ZrNCl (R-3m), sheet, 1 layer by DFT-LDA => cleavage energy 0.22 J/m²
orthorhombic PdSi by DFT (PBEsol) => lattice constant a 5.585 Å, lattice constant b 3.421 Å, lattice constant c 6.087 Å, density 7.682 g/cm³, mean distance to the nearest neighbour 2.434 Å, shortest distance between two atoms 2.434 Å [experiment: a = 5.599, b = 3.381, c = 6.133 Å (diffraction, on the paper's own axes), density = 7.69 g/cm³]
tetragonal RuNiAl₂ (P4/mmm, tetragonal), V_Ru×, supercell of 32 atoms by WC => density of states within about 0.4 eV of the Fermi level 0.416 states/eV per atom
rhombohedral InSbSeTe₂ (R3m, rhombohedral), freestanding sheet, 3-layer by r²SCAN+D3(BJ) (remark: doubtful) => electron affinity 4.91 eV
L10 TiGa, Oᵢ×, 32-atom cell, Ga-rich growth conditions by DFT (PBEsol) => defect formation energy -2.80 eV
Ge₄H, freestanding sheet, F substituted for the outermost H atoms by HSE06 hybrid DFT => calculated smallest direct gap 0.842 eV
ScCu2AlO4 (C2/m) by MACE-MPA-0+D3(BJ) (machine-learned potential) => shear modulus (Hill average) 58.67 GPa, Young's modulus (Hill average) 156.3 GPa, Poisson's ratio (Hill average) 0.332, longitudinal speed of sound in a polycrystal 6.980 km/s, transverse speed of sound in a polycrystal 3.499 km/s, elastic Debye temperature 519.3 K
hexagonal KNi₂In₉ (P6/mmm, hexagonal), V_Ni×, supercell of 24 atoms by DFT (PBEsol) => mean outward shift of the defect site's first shell of neighbours -0.167 Å, largest shift of a host atom 0.167 Å
Ni2SiGe (Pmc21) by PET-OMat-S (machine-learned potential) => shear modulus (Hill average) 56.85 GPa, Young's modulus (Hill average) 151.2 GPa, highest zone-centre vibration of the computed cell 363.5 cm⁻¹, energy of mixing from NiGe and NiSi in the Pnma structure 23.36 meV/atom, Poisson's ratio (Hill average) 0.329, longitudinal speed of sound in a polycrystal 5.639 km/s
orthorhombic LuSc₂F₉ (Cmmm, orthorhombic), V_F× (site 3 of 4), 24-site supercell, all Δμ = 0 relative to the elemental phases by DFT (PBE) (remark: doubtful: it includes the strain energy of another functional's geometry) => defect formation energy 6.36 eV
monoclinic Mn₂Fe₂Co (Cm, monoclinic), (010) surface, 4.8 Å thick by MEAM (force field) => surface energy 1.92 J/m²
wurtzite GaP (P63mc), (11-20) surface, 11.6 Å film by DFT (PBE) => surface energy 0.65 J/m² [experiment: GaP (F-43m): surface energy = 1.5 J/m² (single crystal, (110) face, indentation bend fracture)]